DFT results

[r2SCAN] Rb2PbZnF6 (Fm-3m), on the lattice of Rb2CdZnF6: calculated smallest direct gap = 5.192 eV
[PBEsol] Ga2Te5 (#87), (001) biaxial strain, ε = +2.4%: volume = 31.2 Å³/atom
[r2SCAN] MoAs (#187), uniaxial strain ∥ [0001]: -1%: lattice constant a = 3.362 Å, lattice constant c = 3.290 Å, density = 8.812 g/cm³, mean distance to the nearest neighbour = 2.544 Å, shortest distance from As to its first shell of neighbours = 2.544 Å, longest distance from As to its first shell of neighbours = 2.544 Å
[MACE-MPA-0 (machine-learned potential)] Al2CO (#115) (remark: without LO-TO splitting): highest zone-center phonon frequency = 774 cm-1
[rVV10] Lu5N4 (#166), at the lattice parameters of Sc5N4: lowest optical phonon at the zone centre (negative if imaginary) = 62.56 cm⁻¹
[PBEsol] ordered GaSe0.75S1.25 (#1), (001) biaxial strain, ε = -2.4%: volume = 22.1 Å³/atom
[LDA] Ba2Mg (#139) (remark: doubtful: it relaxed to a cell whose proportions differ from the given one's by over 8%; without LO-TO splitting): highest zone-center phonon frequency = 175 cm-1
[PBEsol] SiO2 (#122), uniaxial strain ∥ [110]: +2% (remark: without LO-TO splitting): highest zone-center phonon frequency = 1110 cm-1; vs measured: unstrained SiO2 (P42/mnm): highest zone-centre phonon = 966.2 cm⁻¹ (Raman)
[PBEsol] Sc2HfAlN (#123): formation energy = -1.07 eV/atom
[HSE06] rhombohedral ScCuO2, (11-20) biaxial strain, ε = +1%: volume = 12.9 Å³/atom; vs measured: unstrained ScCuO2 (R-3m): volume = 12.75 Å³/atom (diffraction)
[HSE06] MgSO4 (#82): volume = 17.6 Å³/atom; vs measured: MgSO4 (Pnma): volume = 11.35 Å³/atom (diffraction)
[PBEsol] Ca2Os2Ge2C (C2/m): lowest optical phonon at the zone centre (negative if imaginary) = 104.3 cm⁻¹
[r2SCAN] TiPd5P (P4/mmm): density = 9.710 g/cm³, mean distance to the nearest neighbour = 2.529 Å, lattice constant a = 3.921 Å, lattice constant c = 6.794 Å, mean distance from the Pd site to its first shell of neighbours = 2.636 Å
[HSE06+BSE] Ba2CN2Br2 (C2/m), -1.5% biaxial strain in the (001) plane, other dimensions held: binding energy of the lowest direct exciton = 1.183 eV, energy of the lowest bright exciton = 4.652 eV, refractive index at 589 nm with excitons = 2.008
[PBEsol] Sr2BiH2 (#139): density of states within about 0.4 eV of the Fermi level = 0.156 states/eV per atom
[OFR2] Ta2AlCo5 (#21), uniaxial strain ∥ [100]: +1.2%: density of states within about 0.2 eV of the Fermi level = 0.821 states/eV per atom, spin polarisation near the Fermi level = -36.74 %, largest spin moment on one atom = 1.187 μB
[HSE03+SOC] ordered Hf0.75Ti0.25N (#25): density of states within about 0.2 eV of the Fermi level = 0.218 states/eV per atom
[r²SCAN+D3(BJ)] Ca2OsO6 (#147), at the lattice parameters of Sr2OsO6 (remark: without LO-TO splitting): highest zone-center phonon frequency = 801 cm-1
[optB88-vdW+U] CrSnO4 (#65): largest spin moment on one atom = 2.105 μB
[PBEsol] MgTiRhIn (#216) (remark: doubtful): mean electronic relative permittivity = 24.96, mean lattice thermal conductivity at 300 K = 4.702 W/(m K), mean lattice thermal conductivity at 300 K with a single isotope of each element = 4.726 W/(m K), long-wavelength refractive index (mean over directions) = 4.996
[HSE06] GaAl4PAs4 (#44), P = 1.5 GPa: calculated band gap = 2.08 eV
[HISS+SOC] Pb2HfTiO6 (Imm2), at 4 GPa: calculated band gap = 3.45 eV
[PBEsol] V3RuN (#221): Poisson's ratio (Hill average) = 0.352, longitudinal speed of sound in a polycrystal = 7.176 km/s, transverse speed of sound in a polycrystal = 3.433 km/s, elastic Debye temperature = 507.5 K
[LDA] La2YScO6 (#187): mean electron effective mass = 0.53 m_e